{"compound": "cubic CaMgGa2", "space_group": "No. 225", "method": "DFT-PBEsol", "bulk elastic modulus [GPa]": 46}
{"compound": "(11-20)-oriented rhombohedral Hf4C3 surface", "space_group": "No. 166", "system": "d_slab = 8.2 Å", "method": "DFT-HSE06", "WF [eV]": 3.3}
{"compound": "tetragonal NpCu2Ge2", "space_group": "No. 139", "method": "DFT-r2SCAN", "enthalpy of formation [eV atom⁻¹]": -0.4}
{"compound": "(110)-oriented orthorhombic VO2 surface", "space_group": "No. 63", "system": "d_slab = 9.3 Å", "method": "DFT-r2SCAN", "net magnetization [Bohr magnetons per atom]": 0.3}
{"compound": "(100)-oriented tetragonal Sc5SiTe4 surface", "space_group": "No. 87", "system": "d_slab = 4.5 Å", "method": "r2SCAN+D3(BJ)-ATM", "remark": "doubtful: it includes the strain energy of another functional's geometry", "surface energy γ [J m⁻²]": 1.0}
{"compound": "monoclinic In2B2PAs3", "space_group": "No. 8", "method": "PET-OMat-S (machine-learned potential)", "enthalpy of formation [eV atom⁻¹]": 0.2}
{"compound": "rhombohedral Ru2FeAl", "space_group": "No. 166", "method": "DFT-PBEsol", "cell length a [angstrom]": 4.172, "unit-cell parameter c [angstrom]": 10.22}
{"compound": "monoclinic ordered Cd0.5Hg0.5Se", "space_group": "No. 8", "method": "DFT-HSE06", "calculated electronic band gap [eV]": 0.6}
{"compound": "orthorhombic Cu6BiAsTe8", "space_group": "No. 38", "method": "DFT-PBEsol", "density of states within about 0.4 eV of the Fermi energy [states/eV per atom]": 0.480, "ΔE_mix vs. I-42m Cu3AsTe4 and I-42m Cu3BiTe4 [meV atom⁻¹]": 5.743}
{"compound": "tetragonal Ti8Mn2CoRh5", "space_group": "No. 139", "method": "DFT-PBEsol", "V/N [Å3/atom]": 14}
{"compound": "tetragonal Sc4AsTe3", "space_group": "No. 139", "method": "DFT (LDA)", "density of states within about 0.2 eV of the Fermi energy [states/eV per atom]": 0.547}
{"compound": "Ga7As2Sb5", "space_group": "I-4m2", "system": "Te substituting for Sb (site 3 of 3), 1 in 10", "method": "DFT-r2SCAN", "remark": "doubtful", "unit-cell parameter c [angstrom]": 41.94}
{"compound": "Ga4N3P", "system": "(11-20) film, about 8 Å thick (on the ordered crystal's own axes)", "method": "DFT-HSE06", "remark": "doubtful: this k-mesh is coarse for a metal", "EA [eV]": 3.9}
{"compound": "Hf3S4Se2", "space_group": "P31m", "system": "sheet, 4 layers", "method": "HSE06+D3", "remark": "doubtful", "valence band maximum below the vacuum level [eV]": 6.5}
{"compound": "tetragonal CrAl3", "space_group": "No. 139", "system": "Sb_Cr defect, 1 in every 8 substituted", "method": "DFT-PBEsol", "density of states within about 0.4 eV of the Fermi energy [states/eV per atom]": 0.437, "DOS spin polarization near EF [%]": 1.24, "cell spin magnetic moment [Bohr magnetons]": 2.233, "maximum spin magnetic moment on a single atom [Bohr magnetons]": 2.154}
{"compound": "tetragonal CrMnAs", "space_group": "No. 129", "method": "PBEsol+DMFT", "largest long-lived d-shell local moment in the paramagnetic state [Bohr magnetons]": 2.460, "largest instantaneous d-shell magnetic moment [Bohr magnetons]": 2.969}
{"compound": "(010)-oriented orthorhombic La5NiTe2 surface", "space_group": "No. 55", "system": "d_slab = 18.8 Å", "method": "DFT-r2SCAN", "mean nearest-neighbor separation [angstrom]": 2.972, "distance between the top and bottom atomic planes of the slab [angstrom]": 17.60, "min. internuclear distance [angstrom]": 2.599}
{"compound": "ScTaCo2Bi2", "space_group": "Pmn21", "system": "(010) surface, 8.6 Å film", "method": "DFT-PBEsol", "remark": "doubtful: the gap is so narrow that the bands may be crossed or inverted", "calculated smallest direct gap [eV]": 0.142}
{"compound": "Hf3GaN", "space_group": "Cmcm", "system": "neutral N interstitial, 30-atom cell", "method": "DFT-r2SCAN", "largest atomic shift in the host crystal [angstrom]": 0.147}
{"compound": "orthorhombic LaYPd2In4", "space_group": "No. 38", "method": "MACE-MPA-0 (machine-learned potential)", "bulk elastic modulus [GPa]": 75}
{"compound": "tetragonal Fe5Pt3Ni2", "space_group": "No. 123", "system": "Pd_Ni defect, x_Pd = 12.5%", "method": "DFT-PBEsol", "density of states within about 0.4 eV of the Fermi energy [states/eV per atom]": 0.820, "DOS spin polarization near EF [%]": -39.60, "cell spin magnetic moment [Bohr magnetons]": 64.01, "maximum spin magnetic moment on a single atom [Bohr magnetons]": 2.838}
{"compound": "trigonal Zr3InCN", "space_group": "No. 164", "system": "Vac_Zr⁰ defect (next to 3 C), relative to the pure elements, supercell of 36 atoms", "method": "BEEF-vdW", "remark": "doubtful: it includes the strain energy of another functional's geometry", "defect formation enthalpy ΔHf [eV]": 5.0}
{"compound": "CaAgGe2", "system": "(010) film, slab thickness of about 8 Å, surface indexed in the ordered cell", "method": "DFT-PBEsol", "WF [eV]": 4.1}
{"compound": "hexagonal VSe2", "space_group": "No. 187", "system": "sheet, N = 3 layers", "method": "DFT (LDA)", "WF [eV]": 5.8, "measured": "VSe2 (P-3m1): work function = 5 eV (film, 1 layer, 300 K, synchrotron photoemission)"}